Computed values

Mg6AuSn2 (Immm) by r2SCAN => volume per atom 24.5 Å^3/atom
Ag4Al3 (Immm) by r2SCAN => volume per atom 16.3 Å^3/atom
C4H3BrN2O (P21/c) by r²SCAN+rVV10 => volume per atom 11.2 Å^3/atom [experimental value: volume = 11.87 Å³/atom (173 K, diffraction)]
FrTiVF6 (Imma) by r²SCAN+U => volume per atom 16.7 Å^3/atom
TiNb2AuN (P4/mmm) by r2SCAN => volume per atom 14.9 Å^3/atom
Sc4RuBi (C2/c) by r2SCAN => volume per atom 23.6 Å^3/atom
NiGe2 (Pnnm) by r2SCAN => volume per atom 15.3 Å^3/atom
Ca2MgPtO6 (C2/m) by r2SCAN => volume per atom 11.6 Å^3/atom
Cs2Cu3AcF12 (R-3m) by r2SCAN => volume per atom 15.9 Å^3/atom
LaHICl (P6_3mc) by r²SCAN+rVV10 => volume per atom 26.2 Å^3/atom
V6RhGe (Pm-3) by r2SCAN => volume per atom 13.3 Å^3/atom
NaMnI4 (C2/m) by r²SCAN+U+rVV10 => volume per atom 34.8 Å^3/atom
KSrCuH4 (P2_1/m) by r2SCAN => volume per atom 16.2 Å^3/atom
CeNi2Sn2 (P4/nmm) by r2SCAN => volume per atom 19.9 Å^3/atom [experimental value: CeNi2Sn2 (I4/mmm): volume = 19.95 Å³/atom (diffraction)]
CoIrPt2 (R3m) by r2SCAN => volume per atom 14.1 Å^3/atom
Ti2MoCo (P4/mmm) by r2SCAN => volume per atom 14.5 Å^3/atom